We ran DFT (PBEsol) on AlAsB2P2 (space group P3m1) (+2.4% [0001] uniaxial strain) and found that its energy relative to the unstrained cell is 7.338 meV/atom and its uniaxial stress, positive in tension is 6.488 GPa.
We ran SevenNet-0 (machine-learned potential) on Cd2PbSeTe2 (space group Imm2) and found that its bulk modulus is 33 GPa.
When AgAl6Co3Pt2 (space group P-3m1) is calculated with PET-OMat-S (machine-learned potential), the elastic constant C44 is 39.09 GPa, the Poisson's ratio (Hill average) is 0.373, the longitudinal speed of sound in a polycrystal is 4.944 km/s, the transverse speed of sound in a polycrystal is 2.224 km/s and the elastic Debye temperature is 313.7 K.
We ran DFT (PBEsol) on CHfNTi (space group R3m) (-1.5% [0001] uniaxial strain) and found that its density of states within about 0.2 eV of the Fermi level is 0.289 states/eV per atom, its mean Fermi velocity is 6.741 10⁵ m/s, its energy relative to the unstrained cell is 3.311 meV/atom and its uniaxial stress, positive in tension is -6.576 GPa.
We ran WC on zinc-blende AlP (space group F-43m) and found that its hole mass (harmonic mean over directions) is 0.341 m_e.
When SnS (space group Pnma) is calculated with HSE06@PBE, the computed smallest direct gap is 1.239 eV. In the lab, it shows a smallest direct gap of 1.23 eV (20 K, photoreflectance).
We ran DFT-LDA on Cr5Te8 (space group C2/m) (+1% isotropic strain within the (001) plane) and found that its computed band gap is 0.00 eV.
When HgS6Zn5 (space group Pm) is calculated with DFT-LDA, the hole mass (harmonic mean over directions) is 0.384 m_e.
When MgO (space group Fm-3m) (-0.8% uniaxial strain along [111]) is calculated with DFT-LDA, the lowest optical phonon at the zone centre (negative if imaginary) is 419.3 cm⁻¹, the mean electronic relative permittivity is 3.092, the long-wavelength refractive index (mean over directions) is 1.758 and the birefringence (extraordinary less ordinary index) is -0.006. Experimentally, unstrained MgO (Fm-3m) has an electronic permittivity of 2.95 (table mostly at 300 K) and a refractive index of 1.74 (at 589 nm).
When As4Ga3In (space group P-43m) is calculated with DFT (PBEsol), the energy of formation is -0.27 eV/atom.
We ran MACE-MPA-0 (machine-learned potential) on AlO3V (space group R32) (+1% isotropic strain within the (0001) plane) and found that its volume is 9.7 Å³/atom.
We ran DFT (PBE) on TaNbAsP (space group Imm2) and found that its density of states within about 0.2 eV of the Fermi level is 0.150 states/eV per atom and its mean Fermi velocity is 3.470 10⁵ m/s.
When As (space group Pm-3m) is calculated with PBE+D3(BJ), the volume is 19.5 Å³/atom. Experiment gives As (R-3m) a volume of 21.52 Å³/atom (299 K, diffraction).
When BeCGeTe (space group I2_12_12_1) is calculated with DFT (PBEsol), the lattice constant a is 4.908 Å, the lattice constant b is 4.972 Å, the lattice constant c is 10.88 Å, the density is 5.534 g/cm³, the mean distance to the nearest neighbour is 2.074 Å and the shortest distance from Te to its first shell of neighbours is 2.537 Å.
We ran DFT (PBEsol) on Pt4SiGe3 (space group Pm) (+1% biaxial strain in the (010) plane, other dimensions held) and found that its mean distance to the nearest neighbour is 2.473 Å, its shortest distance from Si to its first shell of neighbours is 2.405 Å and its longest distance from Si to its first shell of neighbours is 2.635 Å.
We ran rev-vdW-DF2 on C5GePb4 (space group R3m) and found that its volume is 20.0 Å³/atom.
When ScGaAl2N4 (space group P-42m) is calculated with HSE06 hybrid DFT, the computed smallest direct gap is 4.741 eV.
When α-LiAlO2 (space group R-3m) is calculated with RPBE, the volume is 8.5 Å³/atom. When LiAlO2 (P41212) is measured, the volume is 10.52 Å³/atom (diffraction).
We ran r2SCAN+rVV10 on BAs (space group P63/mmc) (+0.5% biaxial strain in the (0001) plane) and found that its strain normal to the (0001) plane is 0.021 %.
We ran PBE+D3 on Ba2O5Zn3 (space group Immm) (P = 4 GPa) and found that its computed band gap is 0.75 eV.
When CuKN2Te (space group P-4m2) is calculated with optB88-vdW (remark: doubtful), the density of states within about 0.2 eV of the Fermi level is 0.407 states/eV per atom.
When As4LaMg4Na (space group P2/m) is calculated with PBEsol+D3(BJ), the hole mass (harmonic mean over directions) is 0.270 m_e.
When C3GeSi4 (space group Cm) (-4.5% [100] uniaxial strain) is calculated with DFT (PBEsol) (remark: doubtful), the energy relative to the unstrained cell is 23.29 meV/atom.
We ran PET-OMat-S (machine-learned potential) on Na6O8SiW (space group P2) and found that its bulk modulus is 57 GPa.